Calculated properties

1. Sr2SCl2 (space group R-3m): PET-OMAD-S+D3(BJ) (machine-learned potential) C44 13.86 GPa, Hill-averaged Poisson ratio 0.278
2. Li4HgN2 (space group R-3m): vdW-DF2 directional harmonic mean hole mass ⟨1/mh*⟩⁻¹ 1.243 m0
3. half-Heusler TiIrAs (space group F-43m): DFT (LDA) C44 83.70 GPa, Hill-averaged Poisson ratio 0.346, isotropic aggregate VP 5.215 km s⁻¹, transverse elastic wave velocity in the polycrystal 2.532 km s⁻¹, θD^el 332.5 K
4. InNbS4 (space group P2/c): r2SCAN+D3(BJ)-ATM volume 21.4 Å³/atom
5. Sr2MgAlIn2 (space group Cm), uniaxial [010] strain of +2.25%: DFT-HSE06 lowest zone-center optical phonon frequency (negative if imaginary) 66.95 cm-1
6. Ti2CuAl3 (space group Cmmm): DFT-PBEsol isotropic aggregate VP 7.130 km s⁻¹, transverse elastic wave velocity in the polycrystal 4.187 km s⁻¹, θD^el 562.4 K
7. B2 RuAl (space group Pm-3m), (110) plane strained biaxially by +0.5%: DFT-HSE06 calculated bandgap energy 0.00 eV [experiment: unstrained RuAl (Pm-3m): band gap 0 eV (metallic, no gap)]
8. InBiO2 (space group P63/mmc), -2.4% biaxial strain in the (11-20) plane: r2SCAN+SOC volume 16.4 Å³/atom
9. PtPd3 (space group Pm-3m), keeping the PtNi3 lattice: DFT-r2SCAN lowest zone-center optical phonon frequency (negative if imaginary) 217.3 cm-1
10. LiZrIrPb (space group F-43m), keeping the LiZrIrSn lattice: mTASK calculated bandgap energy 2.06 eV
11. Sc3Pd2Mg3Si (space group P-62m): TM (remark: doubtful) density of states within about 0.2 eV of the Fermi energy 0.620 states/eV per atom
12. Mn (space group Fm-3m): LAK density of states within about 0.4 eV of the Fermi energy 1.268 states/eV per atom
13. YGaCO (space group R-3m): HSE12 calculated bandgap energy 1.83 eV
14. CaZn3SeTe3 (space group R3m): mBJ directional harmonic mean hole mass ⟨1/mh*⟩⁻¹ 0.490 m0
15. Sc2In2AlN5 (space group R-3m), external pressure of 3 GPa: PET-OMat-S+D3(BJ) (machine-learned potential) mean phonon thermal conductivity κph at a temperature of 300 K 10.12 W/m-K, in-plane (⊥ c) lattice thermal conductivity at 300 K 10.93 W/m-K, lattice thermal conductivity in the c direction at 300 K 8.491 W/m-K, directionally averaged lattice thermal conductivity at 300 K without isotope scattering 10.12 W/m-K
16. Zn3Te2Cl2 (space group I213): DFT-r2SCAN volume 26.3 Å³/atom
17. BaCa2Zn2 (space group Cmmm): DFT-PBEsol (remark: without LO-TO splitting) highest-frequency Γ mode without LO–TO splitting 173 cm-1
18. Sr2CoAuO (space group P4/mmm): r2SCAN+SOC calculated bandgap energy 0.00 eV
19. ThOsH6 (space group R-3m): DFT-PBEsol εs 42.1
20. Ni3In2Sn (space group P6/mmm): PBEsol+DMFT calculated bandgap energy 0.00 eV
21. AlBP2 (space group P3m1), uniaxial [1-100] strain of +1%: MS1 calculated lowest direct band-gap energy E_dir 1.829 eV
22. η-AuSn4 (space group Ccce), uniaxial [100] strain of -3%: DFT-r2SCAN lowest zone-center optical phonon frequency (negative if imaginary) 36.27 cm-1
23. Al2B3N4As (space group Imm2): DFT (LDA) volume 8.9 Å³/atom
24. TaAl2 (space group Cmmm): DFT-r2SCAN volume 15.9 Å³/atom